First-principles data

| crystal | space group | method | theoretical minimum direct band gap [eV] | experimental value |
|---|---|---|---|---|
| InGaN₂ | P3m1, no. 156 | HSE06@PBE | 1.265 | In0.5Ga0.5N (alloy, wurtzite, P63mc): band gap = 1.75 eV (film, 295 K, optical absorption) |